Simulation summary

ordered HgS0.5Te0.5 in P-4m2, #115 (using the Cd2STe cell parameters) was studied in Stillinger-Weber (force field), where its lowest zone-centre optic mode frequency (negative when imaginary) equals 63.87 cm⁻¹.
ordered PbS0.5Se0.5 in P4/nmm, #129 was studied in r2SCAN+rVV10, where its calculated band gap equals 0.54 eV. As measured, PbS0.5Se0.5 (alloy, Fm-3m) has a band gap of 0.33 eV (300 K).
Within Tersoff (force field), C3Si in P3m1, #156 is found to have a cell volume per atom of 8.8 Å³/atom.
B2 AlNi in Pm-3m, #221 was studied in PBEsol, where its bulk modulus K equals 174 GPa. When it is measured, the bulk modulus is 158 GPa.
ordered AlP0.5As0.5 in R3m, #160 (-2.4% (0001) biaxial strain) was studied in PBE (remark: without LO-TO splitting), where its highest optical phonon frequency at Γ equals 425 cm⁻¹.
ordered Mg0.25Zn0.75O in Pmm2, #25 (-1.5% (001) biaxial strain) was studied in PBE (remark: without LO-TO splitting), where its highest optical phonon frequency at Γ equals 540 cm⁻¹.
Within PBE, CsPbCl2Br in P4/mmm, #123 (ε_[100] = -3%, uniaxial) is found to have an average electron effective mass of 0.22 m_0.
Within MACE-MPA-0 (machine-learned potential), cubic rhenium trioxide (ε_[001] = -1%, uniaxial) is found to have an elastic strain energy of 2.574 meV atom⁻¹ and a uniaxial stress (+ tensile, − compressive) of -6.170 GPa.
A 2D slab of germanium phosphide (GeP) (ε_biax = -1% in plane) was studied in PBEsol, where its VBM depth below vacuum equals 5.58 eV.
Within WC, TiSiC2 in P3m1, #156 is found to have a calculated smallest direct gap of 1.027 eV.
WV3C4 in P-3m1 was studied in GFN1-xTB (tight binding), where its G_H equals 116.8 GPa, its Young's modulus (Voigt–Reuss–Hill average) equals 292.2 GPa, its second-order elastic constant C11 equals 368.8 GPa, its second-order elastic constant C12 equals 106.1 GPa, its second-order elastic constant C13 equals 106.0 GPa and its second-order elastic constant C33 equals 381.1 GPa.
Within LDA, Ge4SSe3 in Pm (+2% biaxial strain in the (001) plane) is found to have a calculated smallest direct gap of 0.955 eV.
Within PBE0, lanthanum scandate (LaScO3) in P3m1, #156 (using the LaLuO3 cell parameters) is found to have a calculated smallest direct gap of 6.029 eV. In experiments on unstrained LaScO3 (Pnma), the band gap is 6.0 eV (onset of optical conductivity).
Within PET-OMat-S (machine-learned potential), SiNbAlC in P-3m1, #164 is found to have a cell volume per atom of 13.8 Å³/atom.
SrNi2As2 in I4/mmm, #139 was studied in PBE (remark: doubtful), where its c lattice constant equals 10.47 Å and its Ni-site bond length averaged over the 8 nearest neighbours equals 2.666 Å. In experiments on SrNi2As2 (I4/mmm), a = 4.137, c = 10.188 Å (ThCr2Si2-type tetragonal, single crystal, 124 K, single-crystal x-ray diffraction).
Within PET-OMAD-S (machine-learned potential), ordered In0.2Ga0.4Al0.4As in Cm, #8 (-2% (001) biaxial strain) is found to have a cell volume per atom of 23.3 Å³/atom.